First-principles data

MS0 predicts that YCrRh6 (space group P4/mmm) has an energy of formation of -0.25 eV/atom.
r²SCAN+D3(BJ) gives LaAg3O4 (space group Pm-3n, No. 223) a theoretical band gap of 0.00 eV.
r²SCAN gives RuCo2CuAl4 (space group I4/mmm, No. 139) a density of states within about 0.2 eV of the Fermi level of 0.309 states/eV per atom.
r²SCAN gives Lu3Ta2N5O2 (space group I4/mmm, No. 139) a density of 10.51 g/cm³, a mean distance to the nearest neighbour of 2.099 Å, a lattice constant a of 4.014 Å, a lattice constant c of 19.39 Å and a mean distance from the Lu site to its first shell of neighbours of 2.653 Å.
HSE06 gives Mg7S5Se2 (space group R-3m, No. 166) a theoretical band gap of 2.90 eV.
rVV10 predicts that C7H5F2NO (space group P21, No. 4) (under 6 GPa pressure) has a volume of 8.0 Å³/atom. As measured, C7H5F2NO (P21) at ambient pressure has a volume of 10.34 Å³/atom (123 K, diffraction).
PET-OMat-S (machine-learned potential) predicts that GaAlAsSb (space group Pmc21, No. 26) has a volume of 26.8 Å³/atom.
OFR2 gives lead iron tantalate (Pb2FeTaO6) (space group P4/mmm, No. 123) (-1.2% (110) biaxial strain) (remark: not the ground state) a density of states within about 0.2 eV of the Fermi level of 0.266 states/eV per atom, a spin polarisation near the Fermi level of -49.33 % and a largest spin moment on one atom of 3.546 μB. Measurements on unstrained Pb2FeTaO6 (alloy, R3m) find an ordered moment of 3.08 μB (for Fe, 10 K, neutron powder diffraction).
LDA gives Sr3ZrFeRuO9 (space group P3m1, No. 156) a net moment of 0.26 μB/atom.
r²SCAN predicts that ScAl2Ga2N5 (space group Imm2, No. 44) has a shear modulus (Hill average) of 84.98 GPa, a Young's modulus (Hill average) of 221.7 GPa, a Poisson's ratio (Hill average) of 0.304, a longitudinal speed of sound in a polycrystal of 8.270 km/s and a transverse speed of sound in a polycrystal of 4.385 km/s.
PBEsol predicts that TiFeO3 (space group R-3c, No. 167) (remark: not the ground state) has a density of 4.894 g/cm³, a mean distance to the nearest neighbour of 1.879 Å, a lattice constant a of 5.367 Å, a lattice constant c of 12.38 Å and a mean distance from the Ti site to its 9 nearest neighbours of 2.423 Å. As measured, TiFeO3 (ilmenite, R-3) has a density of 4.75 g/cm³.
HSE06 gives Tl2TiFCl4 (space group P4/mmm, No. 123) a theoretical band gap of 2.31 eV.
PBEsol predicts that Fe5In2Si (space group Fmmm, No. 69) (with the lattice vectors of Fe5Al2Si) has a net moment of 0.00 μB/atom.
r²SCAN gives Sr2NiO4 (space group I4/mmm, No. 139) (treated as non-magnetic) (remark: doubtful: it includes the strain energy of another functional's geometry) an energy relative to the ferromagnetic start of 38.53 meV per Ni atom.
r²SCAN predicts that AgInVF6 (space group F-43m, No. 216) has an energy of formation of -2.39 eV/atom.
HSE06 gives K2MgZrSe3S (space group Pm) a volume of 25.5 Å³/atom.
PET-MAD-S 1.6 (machine-learned potential) gives Zr3VC3N (space group R3m, No. 160) (remark: without LO-TO splitting) a top optical phonon of 679 cm-1.
PET-OMAD-S (machine-learned potential) predicts that Rb2CdSnTe4 (space group I-42m, No. 121) has a volume of 35.2 Å³/atom.
PBEsol predicts that MgHg5Se2Te4 (space group P3m1, No. 156) has a bulk modulus of 43 GPa.
r²SCAN gives HfGe (space group P63/mmc, No. 194) a theoretical band gap of 0.00 eV. Measurements on HfGe (Pnma) find a band gap of 0 eV (metallic, no gap).
rSCAN gives Rb2SnSb2 (space group Ibam, No. 72) a theoretical smallest direct gap of 0.884 eV.
MS1 predicts that bismuth oxide (Bi2O3) (space group P31c, No. 159) (under biaxial strain of -3.6% in the (0001) plane, other dimensions fixed) has a theoretical smallest direct gap of 1.488 eV. As measured, unstrained Bi2O3 (β, tetragonal, P-421c) has a band gap of 2.58 eV.
PET-MAD-S 1.6+D3(BJ) (machine-learned potential) predicts that Li2MgF4 (space group Cmmm) has a lowest optical phonon at the zone centre (negative if imaginary) of 72.73 cm⁻¹.
r²SCAN gives MoRu5 (space group Cmmm) a density of states within about 0.2 eV of the Fermi level of 1.069 states/eV per atom.